- Cd₃SSeTe (space group P3m1, No. 156), P substituting for Te, 1 in 4: GGA-PBEsol lattice constant a 4.272 Å, lattice constant c 10.65 Å, mean distance from the doped site to its 4 nearest neighbours 2.488 Å, change in volume per atom -3.071 %
- Al₂SbAs (space group P4̄m2, No. 115): MACE-MPA-0 (machine-learned potential) shear modulus (Hill average) 28.29 GPa, Young's modulus (Hill average) 73.38 GPa, energy of mixing from AlAs and AlSb in the F-43m structure 35.15 meV/atom, Poisson's ratio (Hill average) 0.297, longitudinal speed of sound in a polycrystal 4.982 km/s, transverse speed of sound in a polycrystal 2.677 km/s
- gallium (Ga) (space group Cmce, No. 64), (010)-oriented surface, 3.9 Å film: r2SCAN+D3(BJ) (remark: doubtful: it includes the strain energy of another functional's geometry) surface energy 0.85 J/m²; vs expt.: Ga (Cmce): mean surface energy 0.767 J/m² (283 to 293 K)
- TaScGe₄ (space group F222, No. 22): r2SCAN meta-GGA calculated band gap 0.00 eV
- MoW₃Se₈ (space group P6̄m2, No. 187), neutral interstitial Cu atom, 36-atom cell: PBE+D3(BJ) (remark: doubtful) net spin moment of the cell 0.230 μB, largest spin moment on one atom 0.018 μB
- w-indium(III) nitride, S substituting for N, 4.17% S: PBE+D3(BJ) calculated gap between filled and empty levels 0.000 eV
- rutile ferrous fluoride, neutral vacancy on the F sublattice, 24-atom cell: HSE06 hybrid DFT calculated gap between filled and empty levels 1.640 eV, net spin moment of the cell 1 μB, largest spin moment on one atom 3.793 μB
- NbW2Mo2 (space group Fmmm), (010) surface, 4.5 Å film: GGA-PBEsol work function 4.61 eV
- NaK₄Cl₅ (space group C2/m, No. 12), (100)-oriented surface, 19.1 Å film: GGA-PBE electron affinity 1.09 eV
- tungsten disulphide (WS₂), two-dimensional (2D) nanosheet: GGA-PBEsol electron affinity 3.80 eV
- TiPBr, neutral vacancy on the Br sublattice in a sheet, 36-atom cell: r2SCAN meta-GGA height between the outermost atoms 3.085 Å, mean outward shift of the defect site's first shell of neighbours 0.191 Å, largest shift of a host atom 0.213 Å
- fcc copper, (110)-oriented surface, 6.3 Å film: SevenNet-0 (machine-learned potential) surface energy 1.58 J/m²; vs expt.: Cu (Fm-3m): mean surface energy 1.65 J/m² (solid-vapour)
- PdPtTe₂S₂ (space group Pm, No. 6), Br substituting for Te (3-fold site), 1 in 8: vdW-DF-cx (remark: doubtful: it includes the strain energy of another functional's geometry) substitution energy -0.36 eV
- Zn₄TeO₃ (space group P4̄3m, No. 215): GGA-PBE volume 15.8 Å³ per atom
- epsilon-FeSi (space group P213), (001) surface, 8.8 Å film: CHGNet 0.3.0 (machine-learned potential) surface energy 0.91 J/m²
- Ir2PtPdSi4 (space group Pm): LAK density of states within about 0.4 eV of the Fermi level 0.152 states/eV per atom
- Cu₂Ni (space group Immm, No. 71), (100)-oriented surface, 3.7 Å film: r2SCAN meta-GGA work function 4.47 eV
- tin diiodide (SnI₂) (space group R3̄m, No. 166): HSE06@PBE calculated band gap 2.28 eV; vs expt.: SnI2 (C2/m): band gap 2.4 eV
- bismuth oxyselenide (Bi₂O₂Se) (space group I4/mmm, No. 139): DFT-LDA formation energy -1.17 eV per atom; vs expt.: formation enthalpy -438 kJ/mol, or -0.907 eV per atom (give or take 0.035, at 298 K, from decomposition pressures)
- R-Nb2O5 (space group C2/m), (110) surface, 7.3 Å film: GGA-PBEsol surface energy 0.63 J/m²
- SrH2 (space group Fm-3m), (311) surface, 10.6 Å film: HSE06@PBE ionization energy 4.55 eV
- InGaS2 (space group Pmn21), (100) surface, 7.5 Å film: WC electron affinity 4.44 eV
- lithium zinc thiophosphate (LiZnPS₄) (space group I4̄, No. 82), (100)-oriented surface, 11.4 Å film: GGA-PBE ionization energy 6.06 eV
- MoTaN₂ (space group P3m1, No. 156), neutral Mo-on-Ta antisite defect (site 2 of 2), 32-atom cell, from the pure elements: MACE-MPA-0 (machine-learned potential) formation energy 1.27 eV
- MoWSi₄ (space group C2/m, No. 12): PET-MAD-S 1.6 (machine-learned potential) volume 13.3 Å³ per atom
- SnSiGe₂ (space group P4̄m2, No. 115): GGA-PBEsol volume 24.7 Å³ per atom
- CuI (space group P3m1), sheet, 2 layers: PBEsol+D3(BJ) electron affinity 2.46 eV; vs expt.: CuI (F-43m): electron affinity 3 eV
- LaRu3GeSi (space group P-6c2), As substituting for Ge, 25% As: GGA-PBEsol (remark: doubtful: the cell's symmetry or starting geometry may have kept it from a lower structure) lattice constant a 5.623 Å, lattice constant c 7.352 Å, mean distance from the doped site to its 6 nearest neighbours 2.457 Å, change in volume per atom 0.455 %
- GeSb₂Se₄, neutral Se-on-Ge antisite defect in a sheet, 28-atom cell, from the pure elements: vdW-DF-C09 (remark: doubtful: it includes the strain energy of another functional's geometry) formation energy 1.18 eV
- NiTiSi₂ (space group Pmmn, No. 59), (100)-oriented surface, 3.8 Å film: DFT-LDA (remark: doubtful: it includes the strain energy of another functional's geometry) surface energy 1.73 J/m²
- hexagonal diamond tin (space group P6₃/mmc, No. 194), (0001)-oriented surface, 11.4 Å film, hydrogen-capped: DFT-LDA density of states within about 0.2 eV of the Fermi level 0.027 states/eV per atom, surface energy relative to the bulk and H2 molecules 0.354 J/m²
- Ta2W2Mo (space group Cm): r2SCAN meta-GGA formation energy -0.09 eV per atom